Simulation summary

- Hf3ZrO [Cm]: r2SCAN bulk elastic modulus 139 GPa
- YGaTe2 [P2_1/m]: r²SCAN+rVV10 G 38 GPa, Young modulus 94 GPa
- ThNiAl(11-20) surface [P-62m], non-spin-polarized: r2SCAN γ_surf 1.53 J/m²
- Sr2RuNbO6 [P2_1/c]: r2SCAN formation energy -2.70 eV/atom
- Bi2TeS2 [R3m]: r²SCAN+rVV10 largest principal value of the r2SCAN BTE lattice thermal conductivity tensor at 300 K 2.12 W/(m K)
- BaReN3 [C2/c]: r2SCAN electron density-of-states effective mass 2.68 mₑ, hole DOS mass 6.21 mₑ, minimum interband spacing to the next-higher band over near-edge electron states 0.08 eV, electron effective mass in the lightest direction 1.64 mₑ, effective electron mass mn* in the direction of largest mass 5.91 mₑ, absolute CBM offset between spin channels 0.00 eV
- LaAg6Ga2 [P4/mmm]: r2SCAN net magnetization 0.00 Bohr magnetons per atom
- Sc2OSe2 [C2/m]: r2SCAN G 37 GPa, Young modulus 95 GPa
- LaAg4Si2 [Cmmm]: r²SCAN, from the optical spectrum free-carrier plasma energy 5.08 eV
- Cu2HgSiTe2S2 [C2]: r²SCAN+rVV10 volume 23.0 A^3/atom
- HfV2Ga4 [I4/mmm]: r2SCAN G 94 GPa, Young modulus 228 GPa
- BaTiN2(001) surface [P4/nmm]: r²SCAN+rVV10 ionization energy 1.87 eV
- La(CN2)Br [P2_1/m], temperature: 300, mass of: N, mass: 56.0: Boltzmann equation in r²SCAN, with N's mass set to 56 wave-like tunneling fraction of the lattice thermal conductivity at 300 K from the Boltzmann transport equation in r2SCAN with the mass of one element altered 4.97 %, four-phonon contribution to the total scattering rate of heat-carrying phonons at 300 K with one element's mass modified (BTE, r2SCAN) 13.6 %, mean free path above which phonons carry half of the heat at 300 K (Boltzmann transport equation, r²SCAN, altered mass for one element) 11.6 nm, r2SCAN phonon thermal conductivity in the a direction at 300 K from Boltzmann transport theory with one element's mass artificially altered 3.62 W/(m K), r2SCAN lattice thermal conductivity κ_lat in the b direction at 300 K from the Boltzmann transport equation with one element's mass altered 3.63 W/(m K), phonon thermal conductivity in the c direction at 300 K from the BTE with r2SCAN force constants and one element assigned a different mass 2.65 W/(m K)
- Sb3SeS3 [P-1]: r²SCAN+rVV10, from the Fermi surface mean plasma frequency 2.52 eV
- Zn2TeS [Cm]: Boltzmann equation in r²SCAN fraction of the phonon thermal conductivity carried by interband tunneling at 300 K (r2SCAN BTE) 0.82 %, κL,max/κL,min at 300 K (r2SCAN, BTE) 1.27, lattice thermal conductivity along the least conductive direction at 300 K (r2SCAN) 9.60 W/(m K), mean relative phonon linewidth at 300 K (BTE, r2SCAN) 1.69 %, lattice thermal conductivity (κxx + κyy + κzz)/3 at 300 K (r2SCAN, BTE) 10.90 W/(m K)
- BeAl2SiN4 [I-42m]: G0W0 from r²SCAN G₀W₀ valence-band complexity factor 13.4, single-shot GW effective mass of holes in the lightest direction 1.21 mₑ, one-shot GW effective mass of holes in the heaviest direction 1.22 mₑ, assured Nv*K* for holes from single-shot GW 8.0, assured valence-band density of states effective mass in the G0W0 approximation 4.90 mₑ
- Na2TeO3 [P-3]: HSE06 volume 15.4 A^3/atom; vs experiment: Na2TeO3 (P21/c): volume = 14.67 Å³/atom (diffraction)
- Hf2ZrGaC(150) surface [Cmcm]: r2SCAN γ_surf 2.14 J/m²
- Mg2CdSe3 [Cmc2_1]: HSE06 calculated direct band gap 2.93 eV
- ScPtGe(210) surface [Pnma]: r²SCAN+rVV10 E_vac − EF 3.98 eV
- beta-GaSe: r²SCAN's bands fitted to HSE06's (with spin-orbit coupling) bandgap of the input band structure (HSE06 with SOC) 1.72 eV
- In2Te5(I) [Cc]: r²SCAN+rVV10 volume 35.1 A^3/atom; vs experiment: In2Te5 (C2/c): volume = 35.19 Å³/atom (diffraction)
- MgHgTe2 [I-42d], temperature: 600, bands: hse06, carriers: electrons, doping: 19: AMSET without the carriers' screening of phonons (r²SCAN's bands fitted to HSE06's, with spin-orbit coupling) AMSET-calculated electron mobility μe at 600 K 104 cm² V⁻¹ s⁻¹, electron mobility μe at 600 K along the second-highest-mobility axis (AMSET) 103 cm² V⁻¹ s⁻¹, POP share of the total electron scattering rate at 600 K (pure crystal) 98 %, intrinsic electron–polar-phonon scattering rate at 600 K 114.5 per ps, electron mobility at n = 10¹⁹ cm⁻³ and 600 K (AMSET) 84 cm² V⁻¹ s⁻¹, electron conductivity σn at 600 K (10¹⁹ electrons/cm³, AMSET) 135 S/cm
- bilayer ruthenate Ca3Ru2O7: r2SCAN photon-energy span of the optically clear window above the lowest-lying plasmon mode 0.82 eV, hyperbolic window width ΔE 0.23 eV, CIE 1976 a,b chroma 10, CIE 1976 lightness (L*) 51, color coordinate a* -3, b* -9
- HfZr5N4 [C2/m]: r2SCAN hyperbolic window width ΔE 0.00 eV, CIE 1976 a,b chroma 7, CIE 1976 lightness (L*) 79, color coordinate a* -2, b* 7, lowest plasma energy ħω_p over all polarisations 2.45 eV
- Ba2LaNbO6 [C2/m]: HSE06 calculated direct band gap 4.67 eV, calculated band-gap energy (incl. SOC) 4.58 eV
- Y3GaSe2 [Immm]: Boltzmann equation in r²SCAN fraction of the phonon thermal conductivity carried by interband tunneling at 300 K (r2SCAN BTE) 0.93 %, mean relative phonon linewidth at 300 K (BTE, r2SCAN) 0.41 %
- In2SiTe [I-42d]: r²SCAN+rVV10 ρ_calc 5.08 g/cc, formation energy with respect to competing phases 81 meV atom⁻¹, cohesive energy 3.29 eV/atom
- Ba(BF4)2 [C2/m]: r2SCAN formation energy -3.50 eV/atom
- YBiCr2O8 [F222], gap: HSE06, wavelength: 193, thickness: 500: an independent-particle absorption spectrum (r²SCAN+U, shifted to HSE06's gap) calculated absorption onset relative to the band gap 0.04 eV, refractive index at 193 nm 2.64, Δn(193 nm) 0.412
- HgBeTe2 [I-42d], temperature: 300: HSE06 largest principal value of the lattice thermal conductivity tensor at 300 K (HSE06, phonon BTE) 2.39 W/(m K), direction-averaged LTC in the isotopically pure limit at 300 K (phonon BTE at the HSE06 level) 2.33 W/(m K), fraction of the scattering of heat-carrying phonons arising from four-phonon (4ph) processes in an HSE06 Boltzmann transport calculation at 300 K 19.7 %, HSE06 BTE mean free path Λ50 at 50% thermal conductivity accumulation at 300 K 164.3 nm, lattice thermal conductivity κa at 300 K (Boltzmann transport, HSE06 hybrid functional) 2.39 W/(m K), lattice thermal conductivity along the b axis at 300 K from the Boltzmann transport equation with HSE06 2.39 W/(m K)
- alpha-Sr2VO4: r2SCAN 633 nm reflectivity contrast between light polarizations 6 points, mean interband contribution to Im ε between 800 and 2500 nm 0.1, average 700–1350 nm optical absorption per particle volume for a small spherical nanoparticle in water 9.4 μm² per μm³, average 400–700 nm optical absorption per particle volume for a small spherical nanoparticle in water 3.7 μm² per μm³